Calculated properties

Q: What does PBE+D3(BJ) give for AlInAsSb (No. 160) (-1.5% uniaxial deformation along [0001])?
A: The lowest optical-branch frequency at the BZ center (negative for an imaginary mode) is 42.10 cm^-1.

Task: estimate the PBEsol result for GeSi5C5Sn (No. 8).
Answer: density of states N(E) averaged over approximately E_F ± 0.4 eV 0.095 states/eV per atom

Q: What does HSEsol give for Ba2TiSnO6 (Amm2) (+2.4% uniaxial strain along [001])?
A: The theoretical band gap is 3.65 eV.

Q: What does PBEsol give for ScCr2 (P63/mmc)?
A: The lowest optical-branch frequency at the BZ center (negative for an imaginary mode) is 109.8 cm^-1.

Task: estimate the PBE+D3(BJ) result for Bi2Se (No. 164) (+3.6% uniaxial deformation along [11-20]).
Answer: cell volume per atom 30.5 Å³/atom

Q: What does PBEsol give for GaLuPAs (No. 25) (ε_biax = +0.8% in the (010) plane)?
A: The strain energy is 1.098 meV per atom and the half-trace of the in-plane stress tensor (compression negative) is 0.920 GPa.

Task: estimate the HSE06@PBE result for Si3Ge3N8 (No. 6) ((001) plane strained biaxially by +1%, remaining dimensions unchanged).
Answer: theoretical band gap 4.34 eV

Q: What does PBE give for AlZnEuP2 (No. 11)?
A: The net magnetic moment μ is 1.40 Bohr magnetons per atom.

Task: estimate the PBE result for zinc-blende ZnS (No. 216).
Answer: theoretical smallest direct gap 2.243 eV
When it is measured, the band gap is 3.6 eV (sphalerite, at Γ).

Q: What does LDA give for PbSc2Te4 (R-3m)?
A: The cell volume per atom is 29.4 Å³/atom.

Q: What does optB86b-vdW give for Ga3InO6 (No. 148)?
A: The theoretical band gap is 1.80 eV.
Experimentally, In0.5Ga1.5O3 (alloy, monoclinic beta-Ga2O3 type (dominant), C2/m) has a band gap of 4.55 eV (film).

Q: What does PBEsol give for HgCdS2 (No. 156) (ε_biax = -3.6% in the (10-10) plane) (remark: without LO-TO splitting)?
A: The maximum zone-center phonon frequency (no LO-TO splitting) is 301 cm^-1.

Q: What does PBE give for Zn5BeS5Te (No. 156)?
A: The electron effective mass m* is 0.18 m0.

Task: estimate the PET-MAD-S 1.6 (machine-learned potential) result for Sn2Cu3Ag3 (No. 6) (remark: without LO-TO splitting).
Answer: maximum zone-center phonon frequency (no LO-TO splitting) 181 cm^-1

Task: estimate the PBEsol result for GeSi5 (No. 156).
Answer: cell volume per atom 20.5 Å³/atom

Q: What does rigid-ion Morse (force field) give for TiZrBa2O6 (No. 123) (-1.6% uniaxial deformation along [001])?
A: The cell volume per atom is 13.7 Å³/atom.